Calculations on WCrO6 in P4/mmm with DFT (PBE) yield a volume of 12.9 Å^3/atom. With PET-OMat-S (machine-learned potential), we obtain for Sc2AlGaN4 in Cm an isotropic shear modulus μ (Hill approximation) of 120.6 GPa and an isotropic Young's modulus in the Voigt–Reuss–Hill (VRH) scheme of 300.8 GPa. With DFT (PBEsol), we obtain for ordered Mg0.75Cd0.25CuO2 in Pm a volume of 12.0 Å^3/atom. With DFT (PBEsol), we obtain for 2H-barium manganite in P63/mmc (+2% (10-10) biaxial strain) (remark: not the ground state) a largest on-site spin moment of 2.718 μ_B, a strain energy per atom of 6.773 meV atom⁻¹ and a mean biaxial stress (tension positive) of 4.166 GPa. When unstrained BaMnO3 (P63/mmc) is measured, the ordered moment is 1.31 μB (for Mn, 1.7 K, neutron powder diffraction). With r2SCAN meta-GGA, we obtain for Ba3TaTi2O9 in P4/mmm a volume of 13.2 Å^3/atom. With DFT (PBE), we obtain for a two-dimensional crystal of MoZrSe4 (lattice fixed to that of MoReSe4) an average nearest-neighbour interatomic distance of 2.572 Å, a thickness d from the bottommost to the topmost atom of 3.691 Å and an average distance from the Zr site to its 6 nearest neighbors of 2.645 Å. Calculations on ordered In0.5Al0.5P0.5As0.5 in R3m with DFT (PBE) yield a calculated bandgap of 1.25 eV. With PBE0@PBE, we obtain for ordered CdSe0.6Te0.4 in Imm2 (under +3.38% shear between [100] and [001]) a calculated bandgap of 1.53 eV. Experiment gives CdSe0.6Te0.4 (hexagonal, P63mc) a band gap of 1.55 eV (film, optical absorption). Calculations on nickel monoaluminide in P4/mmm (lattice fixed to that of TiAl) with DFT (PBE) yield a bulk modulus B of 28 GPa. When unstrained NiAl (Pm-3m) is measured, the bulk modulus is 166 GPa. Calculations on ordered Ga1.5Al0.5O3 in Cm (-2.4% uniaxial strain parallel to [010]) with DFT (PBE) yield an electron band mass of 0.27 m0. Calculations on TaPtTe4 in P2/m with PW91 (remark: doubtful: it includes the strain energy of another functional's geometry) yield an E_f of -0.23 eV atom⁻¹. Calculations on LaCr2BO6 in R32 with MACE-MPA-0 (machine-learned potential) yield a volume of 11.1 Å^3/atom. With r2SCAN meta-GGA, we obtain for RuCo3Ni in R3m a volumetric mass density of 9.696 g/cm3, an average nearest-neighbour interatomic distance of 2.489 Å, an a of 2.546 Å, a unit cell dimension c of 30.80 Å and an average distance from the Ru site to its 12 nearest neighbors of 2.571 Å. With DFT (PBE), we obtain for Co8NiB2Si4 in I-42m an a of 8.560 Å and a unit cell dimension c of 4.154 Å. Calculations on GeTiO4 in Cmmm with revPBE yield an E_f of -2.22 eV atom⁻¹. Calculations on CoAl in Pnma with r2SCAN meta-GGA yield a total magnetic moment per atom of 0.44 μ_B/atom. Calculations on Nb4AlTe8 in F-43m ((111) biaxial strain, ε_∥ = +3%, ε_⊥ = 0) with rev-vdW-DF2 yield a density of states within about 0.4 eV of the Fermi energy of 0.547 states/eV per atom. Calculations on PbSi5N8 in R-3m ((0001) biaxial strain, ε_∥ = +1.5%, ε_⊥ = 0) with SevenNet-l3i5 (machine-learned potential) yield a strain energy per atom of 8.216 meV atom⁻¹ and a mean biaxial stress (tension positive) of 8.747 GPa. With HSE03, we obtain for ordered AlTa0.5Nb0.5N2O in P1 (-2.4% uniaxial strain parallel to [100]) a calculated bandgap of 3.77 eV. Calculations on half-Heusler TiCoAs in F-43m (under 2.5 GPa) with r2SCAN+rVV10 yield a frequency of the lowest Γ-point optical mode (negative values denote imaginary frequencies) of 264.5 1/cm. Calculations on zinc-blende ZnSe in F-43m with DFT-LDA yield an E_f of -0.67 eV atom⁻¹. As measured, ZnSe (F-43m) has a formation enthalpy of -163.2 kJ/mol, or -0.8457 eV/atom (298 K). With DFT (PBEsol), we obtain for LaCuS2 in P21/c (-2% uniaxial strain along [010]) an a of 6.568 Å, a length of lattice vector b of 7.090 Å, a unit cell dimension c of 6.867 Å, a volumetric mass density of 5.593 g/cm3, an average nearest-neighbour interatomic distance of 2.443 Å and a shortest bond length from La to its first coordination sphere of 2.826 Å. In the lab, LaCuS2 (P21/c) shows a = 6.619, b = 7.31, c = 6.926 Å (diffraction, on the paper's own axes). In the lab, unstrained LaCuS2 (monoclinic, P21/c) shows a density of 5.3 g/cm³ (single crystal, X-ray density). Calculations on TiTa2V5C4 in P3m1 (-3% (0001) biaxial strain) with DFT (PBEsol) yield a lattice strain Δd/d_0 of the (0001) planes of 1.601 %. Calculations on Sn2GeSe3 in P-3m1 (+1.5% (10-10) biaxial strain) with DFT (PBE) yield a volume of 26.8 Å^3/atom.